Computed values

Hf2ZrNi4As4 [I-42m], on the lattice of Hf2ZrNi4Sb4
functional: HISS
calculated VBM–CBM gap: 0.86 eV

C2I4O2Pt2 [C2/c, #15]
functional: HSE06+D3(BJ)
remark: doubtful
electron band mass: 1.68 m₀

BaAl2V2O8 [P-3], on the lattice of BaAl2Zr2O8
functional: revPBE0
calculated VBM–CBM gap: 3.42 eV

NaSnBr3 [P1, #1], Cm order with 57% unlike pairs
functional: DFT (LDA)
remark: doubtful: it includes the strain energy of another functional's geometry
energy per atom referenced to the Cmc21 atomic arrangement: 1.731 meV atom⁻¹

Sr2Ti3O8 [C2/m, #12]
functional: DFT-r2SCAN
E_form: -3.42 eV/atom

CaCuFeGe2 [I-4m2, #119]
functional: DFT-HSE06
remark: not the ground state
electronic density of states near the Fermi level (within about 0.2 eV): 0.198 states/eV per atom
spin polarization near the Fermi level: 30.86 %
highest spin moment of any atom: 3.024 Bohr magnetons

LiYbTe2 [Fd-3m, #227]
functional: PET-OMat-S (machine-learned potential)
atomic volume: 28.1 Å³ per atom

CuC6F5 [Cmcm, #63]
functional: optPBE-vdW
electron band mass: 1.59 m₀

Pb2Mn2STe3 [C2/m]
functional: MACE-MPA-0 (machine-learned potential)
remark: not the ground state; without LO-TO splitting
maximum zone-center phonon frequency (no LO-TO splitting): 157 cm^-1

In3AlGa2P3Sb3 [P31m, #157]
functional: DFT-r2SCAN
atomic volume: 27.3 Å³ per atom

Zr2MnPt9 [P4/mmm]
functional: BEEF-vdW
electronic density of states near the Fermi level (within about 0.4 eV): 0.570 states/eV per atom
spin polarization near the Fermi level: 13.94 %
highest spin moment of any atom: 4.030 Bohr magnetons

Al [Pa-3, #205]
functional: DFT (LDA)
atomic volume: 16.4 Å³ per atom
measured: Al (Fm-3m): volume 16.60 Å³/atom (diffraction)

C5H4F2OS2 [C2/c, #15], +1.5% biaxial strain in the (100) plane
functional: HSE06+D3
calculated VBM–CBM gap: 4.53 eV

C8H9NOS [P-1, #2], at 1.5 GPa
functional: HSE06+D3
calculated smallest direct gap: 4.519 eV
mh* (harmonic average over directions): 2.288 m₀

MgGeO3 [P2_1/m, #11]
functional: SCAN0
calculated VBM–CBM gap: 6.22 eV
measured: MgGeO3 (Pbca): optical gap 5.68 eV (polycrystal, 295 K, diffuse reflectance)

rutile VO2 [P4_2/mnm, #136], spins up-up-down-down
functional: DFT-HSE06
highest spin moment of any atom: 0.981 Bohr magnetons

FeB-type ZrGe
functional: PET-OMAD-S (machine-learned potential)
E_form: -0.91 eV/atom

Cr2Rh3 [I4/mmm]
functional: PET-OMat-S (machine-learned potential)
elastic stiffness c11: 82.49 GPa
elastic stiffness c12: 320.3 GPa
elastic stiffness c13: 144.2 GPa
elastic stiffness c33: 267.6 GPa
elastic stiffness c44: 100.8 GPa

CS14 [R-3m, #166], at 1.5 GPa
functional: r2SCAN+D3(BJ)-ATM
atomic volume: 23.4 Å³ per atom
measured: CS14 (R-3m) at ambient pressure: volume 25.30 Å³/atom (diffraction)

B4P3Bi [I-42m, #121]
functional: DFT-r2SCAN
mh* (harmonic average over directions): 0.258 m₀
G_VRH: 137.5 GPa
isotropic Young's modulus in the Voigt–Reuss–Hill (VRH) scheme: 312.5 GPa
elastic stiffness c11: 291.9 GPa
elastic stiffness c12: 66.94 GPa

SnTa2Se4 [C2/m]
functional: PET-OMat-S (machine-learned potential)
compression modulus: 55 GPa

NbNi2 [I4/mmm, #139]
functional: WC
atomic volume: 12.7 Å³ per atom

C20H10N2 [P-1]
functional: r2SCAN+D4
electron band mass: 3.00 m₀

YCoIn5 [P4/mmm]
functional: WC
calculated VBM–CBM gap: 0.00 eV